Simulation summary

compound; space group; case; method; remark; result; observed
CaCdSn3O8; Cm; on the lattice of SrCaSn3O8; DFT (r2SCAN); -; calculated direct gap E_g,dir 2.423 eV; -
KVBr₆; C2/m, no. 12; -; r2SCAN+rVV10; doubtful: it includes the strain energy of another functional's geometry; formation energy per atom -1.24 eV per atom; -
SrCu2O2; I41/amd; +1% uniaxial strain along [001]; TM; -; "strain energy 0.642 meV per atom; uniaxial tensile stress (negative in compression) 1.396 GPa"; -
B2 TiAl; Pm3̄m, no. 221; -; hybrid DFT (HSE06); doubtful: it includes the strain energy of another functional's geometry; formation energy per atom -0.32 eV per atom; TiAl (P4/mmm): formation enthalpy = -0.38 eV/atom
ordered Cs₀.₅Rb₀.₅HgBi; P4mm, no. 99; -; optB88-vdW; -; electronic DOS in a window of about ±0.2 eV centered on the Fermi energy 0.410 states/eV per atom; -
ZrCuIn; P6₃mc, no. 186; -; hybrid DFT (HSE06); -; lowest zone-center optical phonon frequency (negative if imaginary) 104.4 1/cm; -
CaBi₂SnO₆; R3, no. 146; -; DFT (r2SCAN); -; static dielectric constant 34.4; -
BaSn2Te3; C2/c; -; TPSS; doubtful: it includes the strain energy of another functional's geometry; formation energy per atom -0.74 eV per atom; -
BaPd₂Sn₂; C2/m, no. 12; +2.4% [100] uniaxial strain; DFT-PBEsol; -; calculated band-gap energy 0.00 eV; -
Rb₂Te₅; C2/m, no. 12; -; PET-OMAD-S (machine-learned potential); -; formation energy per atom -0.53 eV per atom; -
Nb₃B₂; P4/mbm, no. 127; -; hybrid DFT (HSE06); -; formation energy per atom -0.79 eV per atom; -
Rb₃NbSeTe₃; R3m, no. 160; -2.4% equibiaxial strain in (0001); DFT (r2SCAN); -; "strain energy 3.222 meV per atom; average of the two in-plane principal stresses (tension taken as positive) -0.500 GPa"; -
CdPt₅Sb; P4/mmm, no. 123; -; DFT (r2SCAN); -; "D_calc 16.45 g/cm^3; ⟨d_NN⟩ 2.720 Å; unit-cell parameter a 3.990 Å; unit-cell edge length c 7.666 Å; ⟨d_NN⟩ (Sb site, 8-fold coordination) 2.679 Å"; -
WZrS₂Se₂; P3m1, no. 156; using the WVS₂Se₂ cell parameters; r2SCAN+D3(BJ); -; electronic DOS in a window of about ±0.2 eV centered on the Fermi energy 0.229 states/eV per atom; -
Cs₂LiBiBr₆; Fm3̄m, no. 225; -; DFT (LDA); -; cell volume per atom 31.8 Å³ per atom; -
Ge₃Sn₃S₄Se₂; P3m1, no. 156; -; DFT (LDA); -; cell volume per atom 21.8 Å³ per atom; -
AlPOSe₃; P1, no. 1; -; r2SCAN+D3(BJ); -; "average electronic part of the relative permittivity 4.771; directionally averaged long-wavelength refractive index 2.184"; -
HfZr₂TaN₄; P2/m, no. 10; -; hybrid DFT (HSE06); -; cell volume per atom 11.4 Å³ per atom; -
Sc₂Au₂ZnCu; I4/mmm, no. 139; -; DFT-PBEsol; -; "elastic stiffness c33 220.2 GPa; elastic stiffness c44 60.13 GPa; Poisson's ratio (Voigt–Reuss–Hill average) 0.318; longitudinal sound speed in the polycrystalline material 4.310 km/s; v_t (polycrystal) 2.226 km/s; Debye temperature (elastic) 290.7 K"; -
CaCN2; P63/mmc; -; DFT (r2SCAN); -; cell volume per atom 14.6 Å³ per atom; CaCN2 (R-3m): volume = 14.54 Å³/atom (diffraction)
ZrAuAl; P6₃/mmc, no. 194; -3% [112̄0] uniaxial strain; hybrid DFT (HSE06); -; cell volume per atom 18.2 Å³ per atom; -
alpha-O; C2/m, no. 12; pressurized to 3 GPa; BLYP+D3; -; maximum local spin moment 1.000 μB; -
CaZrN₂; R3̄m, no. 166; pressurized to 4.5 GPa; PET-OMat-S (machine-learned potential); -; "isotropic average of the lattice thermal conductivity tensor at 300 K 13.48 W m⁻¹ K⁻¹; lattice contribution to the thermal conductivity normal to the c axis at 300 K 15.30 W m⁻¹ K⁻¹; lattice thermal conductivity in the c direction at 300 K 9.823 W m⁻¹ K⁻¹; mean phonon thermal conductivity κ_ph at 300 K, excluding phonon-isotope scattering 13.87 W m⁻¹ K⁻¹"; -
Al₂In₂N₂PAs; Pmm2, no. 25; +1% equibiaxial strain in (100); hybrid DFT (HSE06); -; cell volume per atom 17.9 Å³ per atom; -